DFT results

Calculations on NdTa₂O₆F in Imma, orthorhombic with hybrid DFT (HSE06) (remark: 4f levels left out) yield a calculated E_gap of 4.8 eV.
With G0W0 with spin-orbit coupling, we obtain for Na2HfTe3 in R-3 a calculated E_gap of 1.6 eV.
With hybrid DFT (HSE06), we obtain for KCuSi₁₀O₂₁ in P2/c, monoclinic a calculated E_gap of 3.2 eV.
With DFT (PBEsol), we obtain for Ti₇In₂Ga₂B₈ in Pmn2₁, orthorhombic a calculated E_gap of 0.0 eV.
Calculations on KC5 in Pmmm with DFT (r2SCAN) yield a calculated E_gap of 0.0 eV.
Calculations on RuIr₂Al₂Si in P4mm, tetragonal with DFT (PBEsol) yield a calculated E_gap of 0.0 eV.
With hybrid DFT (HSE06), we obtain for Sr₂NBr in R3̄m, rhombohedral a calculated E_gap of 2.9 eV.
With TASK, we obtain for SrLaMgTaO₆ in Pc, monoclinic a calculated E_gap of 5.3 eV.
With hybrid DFT (HSE06), we obtain for YAl₃N₄ in Cm, monoclinic a calculated E_gap of 3.7 eV.
Calculations on Sr2PdO3 in Immm with hybrid DFT (HSE06) yield a calculated E_gap of 2.0 eV.
Calculations on CsAl₂SbTe₂ in P4̄m2, tetragonal with evGW0 yield a calculated E_gap of 2.4 eV.
Experimentally, AgCdAsS3 (C2/c) has a band gap of 2.2 eV (powder). Calculations on AgCdAsS₃ in P4₃22, tetragonal with hybrid DFT (HSE06) yield a calculated E_gap of 2.1 eV.